Simulation summary

[PET-OMAD-S (machine-learned potential)] SnPbSi2Ge4 in Cm, No. 8: cell volume per atom = 25.2 Å³/atom
[RPBE] GeSiN2O in P21 (remark: doubtful: it includes the strain energy of another functional's geometry): E_f = -0.86 eV/atom
[WC] MgHg2S3(11-20) surface in P3m1, No. 156, film 8.2 angstroms in thickness: electron affinity (EA) = 4.54 eV
[SevenNet-l3i5 (machine-learned potential)] Sn2GeSi in R3m, No. 160, neutral antisite tin on the germanium sublattice (Sn_Ge), vs. pure elements, 28 atoms/cell: formation enthalpy = 0.27 eV
[PBEsol] HfSiSe(100) surface in P4/nmm, No. 129, film 3.6 angstroms in thickness: work function φ = 4.54 eV
[HSE06+D3(BJ)] alpha-quartz SiO2(0001) surface, film 9.1 angstroms in thickness: theoretical band-gap energy = 5.48 eV [experiment: bulk SiO2 (quartz, P3121): band gap = 9.0 eV (approximate)]
[PBEsol] B1 NaI: cell volume per atom = 32.8 Å³/atom [experiment: volume = 33.90 Å³/atom (diffraction)]
[PBEsol] TiNiGe(100) surface in Pnma, No. 62, film 12.2 angstroms in thickness: theoretical band-gap energy = 0.00 eV